Within r2SCAN, Ir-193 Moessbauer spectrometry of Li2Mg3Ir2Al (P-4m2, no. 115) is found to have an Ir Mössbauer isomer shift with respect to iridium metal of 1.12 mm/s.
CrRhTaO6 (P4_2nm, no. 102) was studied in HSE06, where its largest sphere-integrated Cr moment magnitude equals 2.35 μB and its largest sphere-integrated Rh moment magnitude equals 0.47 μB.
Li4NpO5 (I4/m, no. 87) was studied in r2SCAN+U, where its volume equals 9.8 Å³/atom.
KCd2SbBr8 (P2/m, no. 10) was studied in r2SCAN+rVV10, where its enthalpy of formation equals -1.00 eV/atom.
Within r2SCAN + SOC, ScFeZn4 (F-43m, no. 216) is found to have a magneto-crystalline anisotropy energy density K_MCA of 0.43 MJ/m³ and a MCA energy of 0.24 meV per magnetic atom.
Within r2SCAN+rVV10, Cs2RbBi2Cl9 (P321, no. 150) is found to have a number of electrons in occupied 5p states per Cs atom of 6.0, a barycentre of the filled part of the Cs 5p band referenced to the valence band edge E_v of -6.78 eV, a number of electrons in occupied 4p states per Rb atom of 6.0, a barycentre of the filled part of the Rb 4p band referenced to the valence band edge E_v of -9.68 eV, a number of electrons in occupied 6s states per Bi atom of 2.0 and a barycentre of the filled part of the Bi 6s band referenced to the valence band edge E_v of -9.06 eV.
Within r2SCAN, Y5Al2Te (I4/mcm) is found to have a bulk resistivity times mean free path along the axis where the product is largest of 32.5 ×10⁻¹⁶ Ω m² and a degree of spin polarization of the current of 38 %.
Within r2SCAN, ZnS (P3m1, no. 156) is found to have a modulus of elasticity in shear of 35.6 GPa, a Young's modulus of 92.8 GPa, a Poisson's ratio of 0.30, a mass per unit volume of 4.13 g cm⁻³, a hydrostatic bulk modulus of 78.5 GPa and an elastic anisotropy (universal index) of 0.24. In experiments on ZnS (F-43m), the shear modulus is 30.9 GPa (isotropic average of measured elastic constants). In experiments on ZnS (phase not stated), the Young's modulus is 74.5 GPa, the Poisson's ratio is 0.3 and the density is 4.079 g/cm³ (300 K). In experiments on ZnS (zincblende, F-43m), the bulk modulus is 77.6 GPa.
L12 MnPd3 was studied in r2SCAN, where its modulus of elasticity in shear equals 56.4 GPa, its Young's modulus equals 152 GPa, its Poisson's ratio equals 0.34, its mass per unit volume equals 10.5 g cm⁻³, its hydrostatic bulk modulus equals 162 GPa and its elastic anisotropy (universal index) equals 1.3.
V3Mn8Ga (P3m1, no. 156) was studied in r2SCAN, where its average V Bader charge equals 0.82 e, its average Mn Bader charge equals -0.29 e and its average Ga Bader charge equals -0.17 e.
MgZn2-type DyTc2 was studied in r2SCAN, where its Drude plasma frequency equals 3.86 eV, its square root of the mean-square Fermi velocity equals 2.93 ×10⁵ m/s, its product of resistivity and mean free path equals 11.7 ×10⁻¹⁶ Ω m², its smallest principal plasma frequency equals 3.46 eV, its maximum Drude plasma frequency equals 4.04 eV and its figure of merit ρλ along the optimal transport axis equals 10.8 ×10⁻¹⁶ Ω m².
Within r2SCAN+U+rVV10, Cs2HgFeBr6 (I4/mmm, no. 139) is found to have an electron effective mass of 0.63 m0.